Computed values

## CaB6 (#221), (110) surface, 14.6 Å thick film
PBEsol results
calculated E_gap: 0.00 eV
observed: bulk CaB6 (cubic hexaboride, Pm-3m): band gap = 1.15 eV (single crystal, ARPES combined with RIXS and x-ray absorption)

## Ni4MoV (#12), (100) surface, 4.2 Å thick film
PBE results
calculated E_gap: 0.00 eV

## CdZnSiGeO6 (#146)
GW (G₀W₀@PBE) results
calculated E_gap: 3.91 eV

## 2H-WTe2, two-dimensional (2D) nanosheet, thickness of 4 layers
HSE06@PBE results
calculated E_gap: 1.27 eV
observed: WTe2 (1T', 6-layer polytype): band gap = 0.06 eV (quantum spin Hall monolayer on bilayer graphene/6H-SiC, ARPES)

## VHfO4 (#119)
AM05 results
calculated E_gap: 0.00 eV

## Sn4La2RbKO12 (#139)
r²SCAN results
calculated E_gap: 1.64 eV

## SnCuAg, (001)-oriented film, about 13 Å thick, with indium in place of the outermost tin
PBEsol results
calculated E_gap: 0.00 eV

## GaIn3Te2Se2 (#8)
PBE+D3(BJ) results
calculated E_gap: 0.22 eV

## MgSiAsP (I212121)
HSE06@PBE results
calculated E_gap: 1.82 eV

## wurtzite AlAs, (10-10) surface, 6.9 Å thick film
r²SCAN results
calculated E_gap: 1.95 eV
observed: bulk AlAs (F-43m): band gap = 2.17 eV (300 K)

## TiW2CN2 (P-6m2)
r²SCAN results
calculated E_gap: 0.00 eV

## Ge3Si5 (Amm2)
LDA results
calculated E_gap: 0.30 eV

## BiSbSeTe2 (#10), two-dimensional (2D) nanosheet, thickness of 2 layers
HSE03 results
calculated E_gap: 0.73 eV

## beta-Y2Si2O7 (C2/m)
HSE03 results
calculated E_gap: 6.39 eV

## W3S5Se (#8)
HSE06 results
calculated E_gap: 1.48 eV

## CoIrGeSi (#4), (100) surface, 9.3 Å thick film
LDA results
calculated E_gap: 0.00 eV

## RuPtAuCu (Pmm2)
PBE results
calculated E_gap: 0.00 eV

## scheelite-type WSrO4, (001) surface, 8.9 Å thick film
HSE06@PBE results
calculated E_gap: 6.24 eV

## Mo3Cr2TiN6 (#162)
PBE results
calculated E_gap: 0.00 eV

## ordered Sn0.25Ge0.75 (#160), (11-20) surface, 6.4 Å layer with hydrogen surface passivation
PBE results
calculated E_gap: 0.92 eV

## rock salt LiCl (#225), (110) surface, 3.6 Å thick film
HSE06+D3(BJ) results
calculated E_gap: 6.46 eV
observed: bulk LiCl (rock salt, Fm-3m): band gap = 9.4 eV (mostly low-temperature values)

## NiPdCo, (11-20)-oriented film, about 8 Å thick, with platinum in place of the outermost palladium
LDA results
calculated E_gap: 0.00 eV

## Pt (Fm-3m), (110) surface, 7.0 Å film
PBE results
calculated E_gap: 0.00 eV
observed: bulk Pt (Fm-3m): band gap = 0 eV (a metal, no gap)

## Li2SiO3 (Cmc21), (110) surface, 9.3 Å film
HSE06@PBE results
calculated E_gap: 5.80 eV